{"formula": "Ti6GaBSb", "sg": "P-6", "case": "+0.5% uniaxial strain along [0001]", "xc": "PBE", "V/N [Å³ per atom]": 16.1}
{"formula": "Sn4S3Se5", "sg": "Cm", "case": "+1% biaxial strain in the (100) plane", "xc": "PBEsol+D3(BJ)", "theoretical bandgap [eV]": 0.48}
{"formula": "rubidium lithium vanadium sulfide Rb₂LiVS₄", "sg": "Fddd, No. 70", "xc": "r²SCAN", "direction-averaged hole mass mh (harmonic mean) [m0]": 1.999}
{"formula": "GePS3", "sg": "Pc", "xc": "vdW-DF2", "electron effective mass [m0]": 0.73}
{"formula": "lanthanum yttrium titanium oxide LaYTi₂O₆", "sg": "I4̄2m, No. 121", "xc": "PBEsol", "V/N [Å³ per atom]": 11.6}
{"formula": "NiPtAu₂ intermetallic", "sg": "P6̄m2, No. 187", "case": "on the lattice of PdPtAu2", "xc": "LDA", "average distance from each atom to its closest neighbor [Å]": 2.717, "⟨d⟩ from the Ni site to its 12 NNs [Å]": 2.735}
{"formula": "potassium strontium bromide KSrBr₃", "sg": "P4/mbm, No. 127", "xc": "PET-OMAD-S (machine-learned potential)", "bulk modulus B0 [GPa]": 19}
{"formula": "magnesium rhenium oxide Mg₂Re₂O₇", "sg": "Fd3̄m, No. 227", "xc": "PET-OMat-S (machine-learned potential)", "V/N [Å³ per atom]": 11.8}
{"formula": "CsCl-type MnZn", "case": "-1.6% biaxial strain in the (001) plane", "xc": "PBE", "mass per unit volume [g/cm3]": 7.230, "average distance from each atom to its closest neighbor [Å]": 2.620, "shortest Zn nearest-neighbour distance [Å]": 2.620, "longest Zn–X distance (X = first-shell neighbor) [Å]": 2.620, "εzz (z normal to the (001) plane) [%]": 3.371}
{"formula": "platinum gold indium germanide PtAuIn₂Ge₂", "sg": "R3̄m, No. 166", "xc": "RPBE", "theoretical bandgap [eV]": 0.00}
{"formula": "L12 GaPt₃", "sg": "Pm3̄m, No. 221", "xc": "LDA", "remark": "without LO-TO splitting", "highest optical phonon frequency at Γ [cm⁻¹]": 203}
{"formula": "Ge₃Si₃V₁₀", "sg": "P6̄2m, No. 189", "xc": "MS2", "near-Fermi-level density of states (DOS, window half-width ≈ 0.4 eV) [states/eV per atom]": 0.704}
{"formula": "lead hafnium titanium oxide Pb₃HfTi₂O₉", "sg": "P4/mmm, No. 123", "xc": "MACE-MPA-0+D3(BJ) (machine-learned potential)", "formation enthalpy [eV per atom]": -2.58}
{"formula": "Co₅Pd₃ intermetallic", "sg": "C2/m, No. 12", "xc": "PBEsol", "net magnetic moment μ [Bohr magnetons per atom]": 1.22}
{"formula": "sodium iron oxide NaFeO₂", "sg": "C2/m, No. 12", "case": "-2% biaxial strain in the (001) plane", "measured": "unstrained NaFeO2 (Pna21): volume = 13.60 Å³/atom (diffraction)", "xc": "PBEsol", "V/N [Å³ per atom]": 10.1}
{"formula": "silver aluminum telluride AgAlTe₂", "sg": "P3̄m1, No. 164", "case": "+3% biaxial strain in the (0001) plane", "xc": "PBE", "εzz (z normal to the (0001) plane) [%]": -3.010}